DFT results

CAM-B3LYP+SOC run on BaCa3S4 [P4/mmm] finished: calculated minimum direct band gap = 6.020 eV, polycrystalline shear modulus in the Voigt-Reuss-Hill approximation = 35.34 GPa, E_Hill = 86.93 GPa, C11 = 97.72 GPa, C12 = 39.50 GPa, C13 = 23.10 GPa
DFT-LDA run on Ga3AlAs3P [R3m] finished: calculated minimum direct band gap = 0.677 eV
HSE run on Li3TaO4 (trilithium tantalate) [C2/m] finished: calculated minimum direct band gap = 4.142 eV [experiment: Li3TaO4 (alloy, Fm-3m): smallest direct gap = 4.95 eV (diffuse reflectance)]
TASK run on AsCl2Br [P1] finished: calculated minimum direct band gap = 3.144 eV
r²SCAN+D3(BJ) run on NO2 [P-1], at 8 GPa finished: calculated minimum direct band gap = 2.288 eV
B3PW91 run on Cd6S5Se [P3m1] finished: calculated minimum direct band gap = 2.060 eV
HSE06+D3 run on NaH2I [P21/m] finished: calculated minimum direct band gap = 5.471 eV
HSE run on BaSe3 (barium triselenide) [P-421m] finished: calculated minimum direct band gap = 2.016 eV [experiment: smallest direct gap = 1.7 eV (powder, optical absorption edge)]
WC run on LuAuOS [Cmme] finished: calculated minimum direct band gap = 0.440 eV
HSE run on wurtzite beryllium monoxide, -1.5% (11-20) biaxial strain finished: calculated minimum direct band gap = 9.741 eV [experiment: unstrained BeO (wurtzite, P63mc): band gap = 10.6 eV]
GW (G0W0@HSE06) run on alpha-cristobalite silicon(IV) oxide [P41212], -0.5% (001) biaxial strain finished: calculated minimum direct band gap = 9.200 eV [experiment: unstrained SiO2 (P42/mnm): optical gap = 8.75 eV (single crystal, 290 K, optical absorption threshold)]
r²SCAN0 run on rock-salt GaN [Fm-3m], +2% uniaxial strain along [001] finished: calculated minimum direct band gap = 4.928 eV [experiment: unstrained GaN (wurtzite, P63mc): band gap = 3.39 eV (298 K)]